DFT results

r2SCAN+U predicts that Mo6Fe6LaSr11O36 (space group P1) has an electrons per atom (filled shells, La 5d) of 1.1, a band centre from the valence band top (filled shells, La 5d) of -4.24 eV, an electrons per atom (filled shells, La 4f) of 0.2, a band centre from the valence band top (filled shells, La 4f) of -3.32 eV, an electrons per atom (filled shells, Fe 3d) of 5.7 and a band centre from the valence band top (filled shells, Fe 3d) of -6.76 eV. r2SCAN predicts that MgIn2B2O6 (space group P-1) has a volume of 11.9 Å³/atom. r2SCAN predicts that LiCa2Si3 (space group Pnnm) has a colour CIELAB (L*) of 69, a colour CIELAB (a*) of 1, a colour CIELAB (b*) of -1 and a colour CIELAB (C*) of 1. r2SCAN+rVV10 predicts that Al2Ba3Sb4 (space group Pnma) has a field gradient Vzz (Al) of 0.80 ×10²¹ V/m², a field gradient's asymmetry (Al) of 0.82, a quadrupole coupling size (Al) of 2.82 MHz and a highest NQR line (Al) of 0.768 MHz. r2SCAN+rVV10 gives LaAlTe3 (space group Pnma) a quadrupole coupling size (Al) of 7.47 MHz and a highest NQR line (Al) of 2.22 MHz. r2SCAN+rVV10 predicts that C14H12N2O4Pb (space group P-1) has a field gradient Vzz (Pb) of -19.1 ×10²¹ V/m² and a field gradient's asymmetry (Pb) of 0.97. r2SCAN+U predicts that Co2GeF8 (space group P-1) has an electrons per atom (filled shells, Co 3d) of 7.1, a band centre from the valence band top (filled shells, Co 3d) of -2.13 eV, an electrons per atom (filled shells, Ge 4s) of 0.5, a band centre from the valence band top (filled shells, Ge 4s) of -9.12 eV, an electrons per atom (filled shells, Ge 4p) of 0.7 and a band centre from the valence band top (filled shells, Ge 4p) of -6.24 eV. r2SCAN+rVV10 gives claudetite I (As2O3) a gap slope with pressure of -81.3 meV/GPa, a theoretical gap slope with log volume of 1.77 eV, a theoretical least direct gap slope with log volume of 2.03 eV and a hydrostatic bulk modulus of 21.7 GPa. In experiments on it, the bulk modulus is 15.4 GPa (fitted together with its high-pressure forms, by compression).